Sn3Ge2SiN8 (R3m, #160), +1% uniaxial deformation along [1-100], cell otherwise fixed / r²SCAN / directionally averaged hole effective mass (harmonic mean): 0.661 m₀ / strain energy per atom: 1.343 meV per atom / stress along the uniaxial loading direction (positive for tension): 4.257 GPa
RbClF (I4/mmm, #139) / HSE06 (remark: doubtful) / directionally averaged hole effective mass (harmonic mean): 3.843 m₀
C2H6Cl5TaTe (Cmc21), at 4 GPa / LDA / directionally averaged hole effective mass (harmonic mean): 1.265 m₀
CaBi2O6 (P-31m, #162), ε_biax = -0.5% in the (10-10) plane / TM / directionally averaged hole effective mass (harmonic mean): 3.678 m₀
MgZrIrIn (F-43m, #216) / rev-vdW-DF2+SOC / directionally averaged hole effective mass (harmonic mean): 0.766 m₀
tungsten disulphide (WS2) (P-6m2, #187), at a pressure of 4.5 GPa / r2SCAN+D3(BJ) / directionally averaged hole effective mass (harmonic mean): 0.766 m₀ [observed: WS2 (single layer, P63/mmc): hole mass = 0.4 m_e (monolayer, film, 110 K, ARPES)]
C5FeO5 (C2/c, #15), at a pressure of 1 GPa / LDA+U (remark: doubtful) / directionally averaged hole effective mass (harmonic mean): 5.188 m₀
C14H14N4O4 (P-1, #2), at a pressure of 2 GPa / r2SCAN+D3(BJ) (remark: doubtful) / directionally averaged hole effective mass (harmonic mean): 8.686 m₀
In5GaAlN7 (R3m, #160) / PBEsol / directionally averaged hole effective mass (harmonic mean): 0.646 m₀
NaB6C (Amm2, #38), +3% biaxial strain in (001), no Poisson relaxation / r²SCAN (remark: doubtful) / directionally averaged hole effective mass (harmonic mean): 0.563 m₀
ordered In0.4Ga0.6P (Cm, #8) / PBEsol / directionally averaged hole effective mass (harmonic mean): 0.183 m₀
CS14 (R-3m), at 3 GPa / r2SCAN+D4 / directionally averaged hole effective mass (harmonic mean): 2.644 m₀
Ga3Al5PAs7 (Pm, #6), at the lattice parameters of In3Al5PAs7 / r²SCAN / directionally averaged hole effective mass (harmonic mean): 0.186 m₀ / optical transition energy (median): 4.369 eV
Cu4Hg2SiGeS8 (Amm2, #38) / PBEsol (remark: doubtful: the gap is so narrow that the bands may be inverted) / directionally averaged hole effective mass (harmonic mean): 0.194 m₀
C7H7NO3S (P-1, #2) / r2SCAN+D3(BJ) (remark: doubtful) / directionally averaged hole effective mass (harmonic mean): 3.909 m₀
Ag2CdSiS2Se2 (C2, #5) / PBEsol / directionally averaged hole effective mass (harmonic mean): 0.992 m₀
Ge4SSe2Te (P4mm) / mTASK (remark: doubtful: the gap is so narrow that the bands may be inverted) / directionally averaged hole effective mass (harmonic mean): 0.054 m₀
Na2TlAsO4 (I-42m, #121) / MS1 (remark: doubtful) / directionally averaged hole effective mass (harmonic mean): 1.116 m₀
demicheleite-(Br) (bismuth sulfide bromide) (Pnma, #62), ε_biax = +1.2% in the (010) plane / LDA (remark: doubtful) / directionally averaged hole effective mass (harmonic mean): 0.982 m₀
Rb2TaNbO6 (Imm2, #44) / PBEsol (remark: doubtful) / directionally averaged hole effective mass (harmonic mean): 1.581 m₀
Ge2N2O (Cmc21), +1.12% shear strain between [100] and [010] / PBEsol / directionally averaged hole effective mass (harmonic mean): 1.468 m₀ / strain energy per atom: 0.229 meV per atom / shear stress component: 0.455 GPa
B2 strontium sulphide, at a pressure of 1.5 GPa / PBEsol / directionally averaged hole effective mass (harmonic mean): 0.396 m₀
MgCd5SeTe5 (P3m1) / PBEsol / directionally averaged hole effective mass (harmonic mean): 0.181 m₀
Be2BO3H (R-3c, #167), ε_biax = -3% in the (0001) plane / mTASK (remark: doubtful) / directionally averaged hole effective mass (harmonic mean): 1.719 m₀
carbon oxysulfide (COS) (R3m, #160), ε_biax = -1% in the (10-10) plane / TASK (remark: doubtful) / directionally averaged hole effective mass (harmonic mean): 5.065 m₀
CdHgZn3Se5 (Imm2, #44), ε_biax = +3% in the (001) plane / r²SCAN / directionally averaged hole effective mass (harmonic mean): 0.229 m₀ / strain energy per atom: 7.812 meV per atom / average in-plane stress (tensile positive): 1.666 GPa
Tl4HClBr2 (P2/m, #10), at the lattice parameters of Cs4HClBr2 / PBEsol (remark: doubtful) / directionally averaged hole effective mass (harmonic mean): 1.150 m₀
MgLa2ZrO6 (R-3, #148), +1.5% biaxial strain in (0001), no Poisson relaxation / r²SCAN / directionally averaged hole effective mass (harmonic mean): 1.156 m₀ / optical transition energy (median): 8.645 eV / strain energy per atom: 6.820 meV per atom / average in-plane stress (tensile positive): 5.711 GPa
HfSnS4 (P-3m1, #164) / r2SCAN+rVV10 (remark: doubtful) / directionally averaged hole effective mass (harmonic mean): 2.475 m₀
alpha-bismuth(III) oxide, -2% uniaxial deformation along [100] / r²SCAN / directionally averaged hole effective mass (harmonic mean): 1.185 m₀ / strain energy per atom: 1.370 meV per atom / stress along the uniaxial loading direction (positive for tension): -1.293 GPa
MgMnSn2O6 (R3) / r²SCAN (remark: doubtful) / directionally averaged hole effective mass (harmonic mean): 2.816 m₀
BaSrSbCl (R3m, #160) / TASK / directionally averaged hole effective mass (harmonic mean): 0.894 m₀